- tricalcium tellurate [P2_1/c, No. 14]: DFT-r2SCAN computed minimum vertical gap between the valence and conduction bands 4.61 eV
- K3NaPt2C4 [P63mc]: DFT-r2SCAN calculated density 4.28 g/cm^3, energy relative to competing phases 54 meV per atom, cohesive energy Ec 4.66 eV/atom
- ordered Ba0.5Ca0.5TiO3 [I4mm, No. 107]: DFT-r2SCAN formation enthalpy -3.38 eV/atom
- Ni3Ca2Li3N3 [P-62m, No. 189]: DFT-r2SCAN (remark: the magnetic order is undecided) maximum atomic magnetic moment μ_max 0.44 μB, volume magnetization μ0M 0.11 T, modulus of the electron spin polarization P(EF) 4 %, ferromagnetic stabilization energy relative to the lowest competing magnetic order 0.0 meV per magnetic atom
- LiHoSiO4 [Pnma]: r²SCAN+rVV10 mean atomic volume 11.7 Å^3/atom
- terbium tetraboride [P4/mbm, No. 127]: DFT-PBE (remark: 4f levels left out) computed energy gap 0.00 eV
- AuYbGe [P6_3/mmc, No. 194]: r²SCAN, harmonic softest optical mode frequency at the Γ point (r2SCAN, negative for an unstable mode) -48 cm⁻¹, r2SCAN frequency of the highest-lying Γ phonon before the LO-TO correction 196 cm⁻¹, ω_min at cell-doubling q-points (r2SCAN, negative if imaginary) -37 cm⁻¹, max. imag. phonon freq. (r2SCAN, listed as negative, 0 if none) -48 cm⁻¹, r²SCAN maximum phonon frequency ω_max 219 cm⁻¹
- Sb2AsSe2 [C2/m, No. 12]: r²SCAN+rVV10 calculated density 5.85 g/cm^3, energy relative to competing phases 38 meV per atom, cohesive energy Ec 2.97 eV/atom
- CoNaK2Cl6 [C2/m, No. 12]: r²SCAN+rVV10 magnetic moment per atom 0.00 μB per atom
- galaxite (manganese(II) aluminate): PBEsol+U+V (U and V by linear response) largest atomic magnetic moment from PBEsol+U+V 4.02 μB
- Ni4RbO8 [Cmcm, No. 63]: r²SCAN+rVV10 formation enthalpy -1.16 eV/atom
- WCrF6 [C2/m, No. 12]: PBE with spin-orbit coupling in second variation PBE magnetic anisotropy constant K 7.19 MJ/m³, PBE magnetic anisotropy energy (MAE) per magnetic atom 2.503 meV, GGA-PBE orbital moment μL of the atom with the largest local moment -0.013 μB
- MnRbF4 [P4/mmm, No. 123]: r²SCAN+U mean atomic volume 16.1 Å^3/atom [experimental value: MnRbF4 (P21/c): volume = 15.33 Å³/atom (293 K, diffraction)]
- CaPbC2N4 [R-3m, No. 166]: DFT-HSE06 computed energy gap 3.27 eV
- barium fluosilicate [F-43m, No. 216]: DD-RSH-CAM with spin-orbit coupling computed energy gap 14.92 eV
- ZnCuLi4O4 [Pmm2, No. 25]: DFT-r2SCAN formation enthalpy -1.61 eV/atom
- TlHg2SbTe4 [P-3m1]: DFT-HSE06 computed energy gap 0.52 eV
- α-PbO2-type calcium dichloride: DFT-HSE06 computed minimum vertical gap between the valence and conduction bands 7.17 eV [experimental value: CaCl2 (Pnnm): band gap = 10.5 eV (single crystal, XPS and quantum yield)]
- Ba6Pd [P21/m]: DFT-r2SCAN magnetic moment per atom 0.03 μB per atom
- příbramite (CuSbSe2) [Pnma]: HSEsol computed energy gap 0.85 eV [experimental value: optical gap = 1.04 eV (taken as an indirect gap, at an unstated temperature, by diffuse reflectance, on a powder)]
- ScHS2 [Cmc21]: G0W0 with the Bethe-Salpeter equation (from r²SCAN) lowest direct excitonic transition energy from G₀W₀ and the Bethe–Salpeter equation 3.19 eV, computed excitonic binding energy entering the optical bandgap 0.35 eV
- ZnPd [P2_13, No. 198]: DFT-PBE formation enthalpy -0.47 eV/atom
- potassium tetrahydroaluminate [C2/c, No. 15]: a learned potential, which relaxed it where DFT didn't MLIP-relaxed volume 14.28 Å^3/atom, formation energy after relaxation with a machine-learned potential only -0.258 eV/atom, MLIP E_hull (MLIP-relaxed structure) 7 meV per atom
- ZnDyCsSe3 [Cmcm, No. 63]: r²SCAN+rVV10 formation enthalpy -1.67 eV/atom